Computed values

Within DFT (r2SCAN), InOCl (space group Pmmn) is found to have a calculated density of 4.53 g/cm3, a decomposition energy (negative if stable) of -11 meV/atom and a cohesive energy per atom of 3.84 eV per atom. Measurements on InOCl (Pmmn) find a density of 4.64 g/cm³.
Within VASP (PBE, initial state), the Si(O)–O–Si dimer capped with H3CO on the left and Br on the right (+1% strain) is found to have a core-level shift (CLS) of O 1s of -0.42 eV, a Si 2p XPS shift of the left-hand atom of 0.72 eV and a Si 2p XPS shift of the right-hand atom of 1.05 eV.
Within our DFT code (PBEsol), HfO2: monoclinic HfO2 with 2 F and 1 Ti added, and 1 Hf and 1 O removed, structure 8775ad is found to have an energy change from the start of 0.44 eV.
Within a hybrid's calculation of manganese's light (HSE06 ΔSCF on r2SCAN+U's structure, scaled to measurement), Cs3H4MgO4P3 (space group P-1, #2) (ion: Mn2+) is found to have a photon energy of Mn(II) emission of 2.39 eV.
C6Ca2GaIr (space group P-6m2, #187) was studied in DFT (r2SCAN), where its average volume per atom equals 13.7 A^3/atom.
Within hybrid DFT (HSE06), Cl3K2N3O6Pt (space group P21/m, #11) is found to have a calculated lowest direct bandgap of 4.09 eV.
Ba4Sb3SiZn2 (space group Cm, #8) was studied in DFT (PBEsol), where its calculated density equals 5.34 g/cm3 and its D(EF) equals 0.46 per eV per atom.
Within r2SCAN+D4, ThTeO4 (space group Pca21) is found to have a net spin moment of 0.00 μ_B/atom.
Within DFT (r2SCAN), FeCoGeAs (space group P21/c) is found to have a calculated density of 8.11 g/cm3, a decomposition energy (negative if stable) of 95 meV/atom, a cohesive energy per atom of 4.12 eV per atom and a D(EF) of 0.13 per eV per atom.
Within DFT-LDA, Mo5S13Ti2 (space group R3, #146) is found to have a net spin moment of 0.00 μ_B/atom.
t-O2Zr was studied in DFT (r2SCAN), where its net spin moment equals 0.00 μ_B/atom.
Pd2PtRa2Tl (space group Cm, #8) was studied in DFT (r2SCAN), where its decomposition energy (negative if stable) equals 66 meV/atom and its D(EF) equals 0.37 per eV per atom.